First-principles data

Q: What does r2SCAN give for Pt8Si3 [I4/mcm, #140]?
A: The calculated band gap is 0.00 eV.

Q: What does r2SCAN give for RbOH [Pnma, #62]?
A: The calculated least direct gap is 4.00 eV.

Q: What does r2SCAN give for a (0001)-oriented Au2Nb surface [P6/mmm, #191]?
A: The surface energy is 1.63 J/m2.

In the lab, SnO (P4/nmm) shows a band gap of 0.7 eV (indirect, optical absorption).
Q: What does r2SCAN give for romarchite (SnO)?
A: The calculated band gap is 0.37 eV.

Task: estimate the r²SCAN+rVV10, against HSE06's band edges result for the point defect H(i) in suredaite (SnPbS3).
Answer: defect's deepest level, from the nearer band edge 0.15 eV, defect's donor level, below the conduction-band bottom 0.15 eV and interstitial hydrogen's acceptor level above the valence-band top 1.60 eV

Q: What does r²SCAN+rVV10 give for YCsPo2 [R-3m, #166]?
A: The net magnetic moment is 0.00 μB/atom.

Q: What does rev-vdW-DF2 give for BaTeI [Immm]?
A: The formation energy is -1.42 eV/atom.

Q: What does r²SCAN+rVV10 give for the (001) surface of Sc2Pd2Hg [P4mm]?
A: The surface energy is 0.66 J/m2.

Task: estimate the r2SCAN result for BaMg2S3O12 [R-3c, #167].
Answer: density 3.22 g/cm³, energy above competing phases 13 meV/atom and cohesive energy 4.88 eV/atom

Q: What does PET-MAD, harmonic (on a structure that the potential relaxed and DFT didn't) give for MoNa4O5 [P-1, #2]?
A: The lowest optical phonon at Γ (negative if imaginary) by a learned potential is 39 cm⁻¹, the highest phonon at Γ without the LO shift by a learned potential is 761 cm⁻¹, the lowest phonon among the waves that double the cell (negative if imaginary) by a learned potential is 33 cm⁻¹, the most imaginary phonon (negative, or 0 if there is none) by a learned potential is 0 cm⁻¹, the top of the phonon spectrum by a learned potential is 779 cm⁻¹ and the mean phonon frequency by a learned potential is 322 cm⁻¹.

Task: estimate the r2SCAN result for Ir3S8 [R-3, #148].
Answer: net magnetic moment 0.00 μB/atom

Experimentally, AgNa3S2 (Ibam) has a volume of 23.06 Å³/atom (diffraction).
Q: What does r2SCAN give for AgNa3S2 [Ibam, #72]?
A: The volume is 23.0 Å³/atom.

As measured, InBr (Cmcm) has a density of 4.98 g/cm³.
Q: What does r2SCAN give for InBr [Fm-3m, #225]?
A: The density is 4.44 g/cm³, the energy above competing phases is 55 meV/atom and the cohesive energy is 2.58 eV/atom.

Task: estimate the r2SCAN result for a (111)-oriented Rh2YSb surface [Fm-3m, #225].
Answer: work function 4.57 eV

Task: estimate the r2SCAN result for Be2Cu2Rh [P4/mmm, #123].
Answer: volume 10.4 Å³/atom

Task: estimate the r2SCAN result for the (11-20) surface of Zr5Sn4 [P63/mcm].
Answer: surface energy 1.54 J/m2